{"formula": "RbCdYBrCl5", "sg": "P1, #1", "xc": "PET-MAD-S 1.6 (machine-learned potential)", "shear modulus (Hill average) [GPa]": 5.71, "Young's modulus (Hill average) [GPa]": 15.12, "highest zone-centre vibration of the computed cell [cm⁻¹]": 258.5, "energy of mixing from RbCdYBr6 and RbCdYCl6 in the P312 structure [meV/atom]": -1.696, "Poisson's ratio (Hill average)": 0.324, "longitudinal speed of sound in a polycrystal [km/s]": 2.715}
{"formula": "YCu3P", "sg": "P4mm, #99", "xc": "PET-OMat-S (machine-learned potential)", "shear modulus (Hill average) [GPa]": 51.24, "Young's modulus (Hill average) [GPa]": 132.9, "elastic constant C11 [GPa]": 175.3, "elastic constant C12 [GPa]": 66.59, "elastic constant C13 [GPa]": 86.34, "elastic constant C33 [GPa]": 151.4}
{"formula": "ordered Cd0.25Hg0.25Zn0.5Te", "sg": "Cm, #8", "xc": "Stillinger-Weber (force field)", "shear modulus (Hill average) [GPa]": 18.53, "Young's modulus (Hill average) [GPa]": 49.20, "highest zone-centre vibration of the computed cell [cm⁻¹]": 266.7, "energy of mixing from HgZnTe2 and CdZnTe2 in the Cm structure [meV/atom]": 0.041, "Poisson's ratio (Hill average)": 0.327, "longitudinal speed of sound in a polycrystal [km/s]": 3.362}
{"formula": "chalcopyrite AgAlS2", "sg": "I-42d", "xc": "DFT (PBEsol)", "shear modulus (Hill average) [GPa]": 21.16, "Young's modulus (Hill average) [GPa]": 57.99, "elastic constant C11 [GPa]": 95.50, "elastic constant C12 [GPa]": 66.19, "elastic constant C13 [GPa]": 65.10, "elastic constant C33 [GPa]": 88.60}
{"formula": "GaAlO3", "sg": "R3c, #161", "xc": "DFT (r2SCAN)", "shear modulus (Hill average) [GPa]": 134.1, "Young's modulus (Hill average) [GPa]": 340.4, "elastic constant C11 [GPa]": 460.3, "elastic constant C12 [GPa]": 176.7, "elastic constant C13 [GPa]": 128.9}
{"formula": "TiCrRu4Ir2", "sg": "Cmmm, #65", "xc": "PET-OMat-S (machine-learned potential)", "shear modulus (Hill average) [GPa]": 142.2, "Young's modulus (Hill average) [GPa]": 360.3, "highest zone-centre vibration of the computed cell [cm⁻¹]": 228.9, "energy of mixing from TiCrIr6 and TiCrRu6 in the P4/mmm structure [meV/atom]": -30.60, "Poisson's ratio (Hill average)": 0.267, "longitudinal speed of sound in a polycrystal [km/s]": 5.813}
{"formula": "BaAu", "sg": "R-3m, #166", "xc": "PET-OMat-S (machine-learned potential)", "shear modulus (Hill average) [GPa]": 6.17, "Young's modulus (Hill average) [GPa]": 16.97, "elastic constant C11 [GPa]": 51.44, "elastic constant C12 [GPa]": 36.75, "elastic constant C13 [GPa]": 15.73, "elastic constant C33 [GPa]": 16.88}
{"formula": "anti-K2NiF4-type Ca4P2O", "xc": "DFT (r2SCAN)", "shear modulus (Hill average) [GPa]": 48.31, "Young's modulus (Hill average) [GPa]": 116.7, "elastic constant C11 [GPa]": 150.1, "elastic constant C12 [GPa]": 20.98, "elastic constant C13 [GPa]": 31.83}
{"formula": "ordered Ga0.75In0.25As0.25Sb0.5P0.25", "sg": "Pm, #6", "xc": "PET-OMAD-S (machine-learned potential)", "shear modulus (Hill average) [GPa]": 29.09, "Young's modulus (Hill average) [GPa]": 74.23, "Poisson's ratio (Hill average)": 0.276, "Vickers hardness (empirical estimate) [GPa]": 4.392, "longitudinal speed of sound in a polycrystal [km/s]": 4.187, "transverse speed of sound in a polycrystal [km/s]": 2.329}
{"formula": "PNbO4", "sg": "I41/a", "xc": "SevenNet-0 (machine-learned potential)", "shear modulus (Hill average) [GPa]": 46.37, "Young's modulus (Hill average) [GPa]": 122.0, "elastic constant C11 [GPa]": 242.8, "elastic constant C12 [GPa]": 109.8, "elastic constant C13 [GPa]": 48.23, "elastic constant C33 [GPa]": 146.9}
{"formula": "strontium sulfate", "sg": "I41/amd, #141", "measured": "SrSO4 (celestite, Pnma): shear modulus = 21.4 GPa", "xc": "PET-OMAD-S (machine-learned potential)", "shear modulus (Hill average) [GPa]": 20.68, "Young's modulus (Hill average) [GPa]": 56.16, "elastic constant C11 [GPa]": 121.1, "elastic constant C12 [GPa]": 10.44, "elastic constant C13 [GPa]": 41.77, "elastic constant C33 [GPa]": 192.7}
{"formula": "tantalum diboride", "sg": "I41/amd, #141", "measured": "TaB2 (P6/mmm): shear modulus = 228 GPa (powder), Young's modulus = 551 GPa (powder)", "xc": "MACE-MPA-0 (machine-learned potential)", "shear modulus (Hill average) [GPa]": 254.7, "Young's modulus (Hill average) [GPa]": 607.1, "elastic constant C11 [GPa]": 580.0, "elastic constant C12 [GPa]": 200.5, "elastic constant C13 [GPa]": 179.1, "elastic constant C33 [GPa]": 679.7}
{"formula": "ordered Ba0.5Sr0.5AuP", "sg": "P-3m1, #164", "xc": "vdW-DF2", "shear modulus (Hill average) [GPa]": 27.61, "Young's modulus (Hill average) [GPa]": 70.00, "elastic constant C11 [GPa]": 103.1, "elastic constant C12 [GPa]": 41.05, "elastic constant C13 [GPa]": 23.48, "elastic constant C33 [GPa]": 78.65}
{"formula": "Sc2CuO4", "sg": "P4/ncc, #130", "xc": "SevenNet-0 (machine-learned potential)", "remark": "not the ground state", "shear modulus (Hill average) [GPa]": 65.90, "Young's modulus (Hill average) [GPa]": 170.4, "elastic constant C11 [GPa]": 200.0, "elastic constant C12 [GPa]": 110.4, "elastic constant C13 [GPa]": 85.52, "elastic constant C33 [GPa]": 277.7}
{"formula": "LiHfPtGa", "sg": "F-43m, #216", "xc": "MACE-MPA-0 (machine-learned potential)", "shear modulus (Hill average) [GPa]": 62.20, "Young's modulus (Hill average) [GPa]": 165.9, "elastic constant C11 [GPa]": 203.0, "elastic constant C12 [GPa]": 148.1, "elastic constant C44 [GPa]": 106.5, "Poisson's ratio (Hill average)": 0.334}
{"formula": "LiScAuTl", "sg": "F-43m, #216", "xc": "PET-OMat-S (machine-learned potential)", "shear modulus (Hill average) [GPa]": 34.88, "Young's modulus (Hill average) [GPa]": 90.73, "elastic constant C11 [GPa]": 94.63, "elastic constant C12 [GPa]": 66.47, "elastic constant C44 [GPa]": 62.94, "Poisson's ratio (Hill average)": 0.301}
{"formula": "Cr3Si-type Nb3Sb", "case": "at 4 gigapascals", "xc": "DFT (r2SCAN)", "shear modulus (Hill average) [GPa]": 94.99, "Young's modulus (Hill average) [GPa]": 245.8, "elastic constant C11 [GPa]": 361.3, "elastic constant C12 [GPa]": 117.2, "elastic constant C44 [GPa]": 80.27, "Poisson's ratio (Hill average)": 0.294}
{"formula": "K3RbCl4F4", "sg": "Amm2", "xc": "HSE03", "shear modulus (Hill average) [GPa]": 6.62, "Young's modulus (Hill average) [GPa]": 17.87, "highest zone-centre vibration of the computed cell [cm⁻¹]": 486.3, "energy of mixing from RbClF and KClF in the I4/mmm structure [meV/atom]": 3.953, "Poisson's ratio (Hill average)": 0.350, "longitudinal speed of sound in a polycrystal [km/s]": 3.413}
{"formula": "ordered Na0.75Li0.25HSe", "sg": "P1, #1", "xc": "PET-MAD-S 1.6+D3(BJ) (machine-learned potential)", "remark": "doubtful", "shear modulus (Hill average) [GPa]": 3.45, "Young's modulus (Hill average) [GPa]": 9.52, "highest zone-centre vibration of the computed cell [cm⁻¹]": 2383, "Poisson's ratio (Hill average)": 0.379, "longitudinal speed of sound in a polycrystal [km/s]": 2.664, "transverse speed of sound in a polycrystal [km/s]": 1.176}
{"formula": "InAl3As2SbP", "sg": "Pm", "xc": "PET-MAD-S 1.6 (machine-learned potential)", "shear modulus (Hill average) [GPa]": 32.55, "Young's modulus (Hill average) [GPa]": 83.08, "Poisson's ratio (Hill average)": 0.276, "Vickers hardness (empirical estimate) [GPa]": 4.916, "longitudinal speed of sound in a polycrystal [km/s]": 5.060, "transverse speed of sound in a polycrystal [km/s]": 2.814}
{"formula": "ScF3", "sg": "R-3c", "xc": "DFT (PBEsol)", "shear modulus (Hill average) [GPa]": 30.65, "Young's modulus (Hill average) [GPa]": 67.91, "elastic constant C11 [GPa]": 66.78, "elastic constant C12 [GPa]": -13.21, "elastic constant C13 [GPa]": 24.82, "elastic constant C33 [GPa]": 72.91}
{"formula": "ScAgSi", "sg": "P-6m2, #187", "xc": "MACE-MPA-0 (machine-learned potential)", "shear modulus (Hill average) [GPa]": 45.86, "Young's modulus (Hill average) [GPa]": 117.5, "elastic constant C11 [GPa]": 194.1, "elastic constant C12 [GPa]": 90.45, "elastic constant C13 [GPa]": 52.24, "elastic constant C33 [GPa]": 95.94}
{"formula": "ordered Cd0.5Zn0.5S0.75Te0.25", "sg": "R3m, #160", "xc": "MACE-MPA-0 (machine-learned potential)", "shear modulus (Hill average) [GPa]": 16.30, "Young's modulus (Hill average) [GPa]": 43.76, "elastic constant C11 [GPa]": 66.76, "elastic constant C12 [GPa]": 31.63, "elastic constant C13 [GPa]": 31.83, "elastic constant C33 [GPa]": 97.52}
{"formula": "Sr3CaLi2", "sg": "P4/mmm", "xc": "SevenNet-0 (machine-learned potential)", "shear modulus (Hill average) [GPa]": 5.92, "Young's modulus (Hill average) [GPa]": 15.12, "elastic constant C11 [GPa]": 20.26, "elastic constant C12 [GPa]": 5.21, "elastic constant C13 [GPa]": 8.92, "elastic constant C33 [GPa]": 14.87}